DFT results

hexagonal Nb₂AlN (space group P6₃/mmc, No. 194)
functional: r²SCAN
volume: 14 Å3/atom

monoclinic Na₂YSbTe₄ (space group P2/m, No. 10)
functional: GGA-PBEsol
formation energy: -0.9 eV per atom

cubic Be₄FePb (space group F4̄3m, No. 216)
functional: r²SCAN
volume: 11 Å3/atom

Mg2SnTe4 (space group I-42m)
functional: r²SCAN
bulk modulus K: 22 GPa

orthorhombic carbon disulfide (space group Pnma, No. 62)
functional: LDA
lowest optical-branch frequency at the BZ center (negative for an imaginary mode): 29.95 1/cm

tetragonal Li₂CdSiTe₄ (space group I4̄2m, No. 121), -0.75% [001] uniaxial strain
functional: GGA-PBEsol
volume: 30 Å3/atom

tetragonal Hf₄Fe₃Rh (space group P4/mmm, No. 123)
functional: r²SCAN
lowest optical-branch frequency at the BZ center (negative for an imaginary mode): 54.70 1/cm

CoPt4Cu3 (space group I4/mmm)
functional: GGA-PBEsol
density of states within about 0.4 eV of the Fermi energy: 1.022 states/eV per atom
polycrystalline shear modulus in the Voigt-Reuss-Hill approximation: 79.29 GPa
Young's modulus (Voigt–Reuss–Hill average): 213.4 GPa
maximum spin magnetic moment on a single atom: 2.015 Bohr magnetons
Poisson's ratio from the Hill-averaged bulk and shear moduli: 0.346
polycrystalline longitudinal sound velocity: 4.561 km/s

triclinic C₃₂H₃₄N₂O₂S₂ (space group P1̄, No. 2)
functional: r²SCAN+D3(BJ)
unit-cell parameter a: 5.029 Å
b: 8.192 Å
density ρ: 1.397 g cm⁻³
avg. NN distance r_NN: 1.165 Å
d_min(N–first shell): 1.382 Å
longest N bond length in the first coordination shell: 1.451 Å
measured: a = 5.055, b = 8.317, c = 16.473 Å (single crystal, 173 K, single-crystal X-ray diffraction, on the paper's own axes)

tetragonal CrCo₄ (space group I4/m, No. 87)
functional: GGA-PBEsol
remark: doubtful
formation energy: 0.0 eV per atom

rhombohedral Pd₄B (space group R3̄m, No. 166)
functional: HSE
remark: doubtful: it includes the strain energy of another functional's geometry
formation energy: -0.2 eV per atom

orthorhombic HfSi₆C₇ (space group Imm2, No. 44)
functional: AM05
remark: doubtful: it includes the strain energy of another functional's geometry
formation energy: -0.1 eV per atom

orthorhombic AtIBr₂ (space group Cmc2₁, No. 36)
functional: r²SCAN+D3(BJ)
theoretical direct band gap: 1.444 eV

orthorhombic TaNbN₂ (space group Imm2, No. 44), ε_biax = -3% in the (001) plane
functional: GGA-PBEsol
energy relative to the unstrained structure: 55.01 meV atom⁻¹
mean in-plane stress σ_∥ (positive = tensile): -28.67 GPa

orthorhombic SnGe₅C₂ (space group Pmm2, No. 25)
functional: r²SCAN
density ρ: 5.779 g cm⁻³
avg. NN distance r_NN: 2.044 Å
unit-cell parameter a: 3.700 Å
b: 7.419 Å
lattice constant c: 5.296 Å
average distance from the C site to its 4 nearest neighbors: 2.095 Å

monoclinic Hf₃TiRh₄Si₄ (space group Pm, No. 6)
functional: HSE
volume: 15 Å3/atom

monoclinic C₁₀H₈N₂Te₂ (space group P2₁/c, No. 14)
functional: HSE06+D3(BJ)
theoretical band gap: 3.2 eV

η-AuSn₄ (space group Ccce, No. 68), +1.2% [100] uniaxial strain
functional: revTPSS
density of states within about 0.2 eV of the Fermi energy: 0.460 states/eV per atom

WTi2S6 (space group C2/m)
functional: rev-vdW-DF2
formation energy: -1.2 eV per atom

Hf₃TiS₈, isolated sheet, biaxial strain ε_∥ = +3%
functional: HISS
ionization potential (IP): 7.5 eV

anti-CdCl2-type cesium oxide (space group R3̄m, No. 166), ε_biax = +1.5% in the (0001) plane
functional: GGA-PBEsol
volume: 34 Å3/atom
measured: unstrained Cs2O (R-3m): volume = 33.10 Å³/atom (diffraction)

tetragonal Ti₂Fe₂Rh₂SiAl (space group P4̄m2, No. 115), using the Ti₂Fe₂Rh₂GaAl cell parameters
functional: BEEF-vdW
magnetic moment: 0.1 Bohr magnetons per atom

BaMgAu2As2 (space group P-3m1)
functional: PET-OMat-S (machine-learned potential)
volume: 23 Å3/atom

rhombohedral Sc₂Ge₃S₃Te₃ (space group R3m, No. 160)
functional: HSE12s
theoretical band gap: 0.0 eV

monoclinic CaGe₂O₅, at a pressure of 4 GPa
functional: HSE
threshold energy for strong absorption (10 per micrometer): 6.180 eV
reflectivity at 589 nm: 8.434 %
589 nm refractive index: 1.819
absorption index k at 589 nm: 0.000
193 nm refractive index: 2.124
absorption index k at 193 nm: 0.182

orthorhombic TiPtO₄ (space group Immm, No. 71)
functional: GGA-PBEsol
volume: 11 Å3/atom

monoclinic Y₂ScAlN₄ (space group C2/m, No. 12)
functional: GGA-PBEsol
density ρ: 5.258 g cm⁻³
avg. NN distance r_NN: 2.241 Å
unit-cell parameter a: 10.68 Å
b: 3.236 Å
lattice constant c: 5.662 Å
β (conventional cell): 99.31 °

tetragonal Zr₂Ta₃NbN₂ (space group P4mm, No. 99)
functional: HSE
remark: doubtful: it includes the strain energy of another functional's geometry
formation energy: -0.9 eV per atom

NbWMoSe6 (space group P3m1)
functional: GFN1-xTB (tight binding)
remark: doubtful: it relaxed to a cell whose proportions differ from the given one's by over 8%
elastic stiffness c33: 97.06 GPa
elastic stiffness c44: 11.82 GPa
Poisson's ratio from the Hill-averaged bulk and shear moduli: 0.281

trigonal manganese selenide (space group P3̄m1, No. 164), +2% biaxial (0001) strain at constant perpendicular cell length
functional: HSE
theoretical band gap: 2.7 eV
measured: unstrained MnSe (NaCl type, Fm-3m): band gap = 2.5 eV

trigonal Mg₃Cd₂HgSe₆ (space group P3m1, No. 156), at a pressure of 8 GPa
functional: TASK
theoretical direct band gap: 2.210 eV

rhombohedral Sc₂GaAl₃ (space group R3̄m, No. 166)
functional: HSE
volume: 18 Å3/atom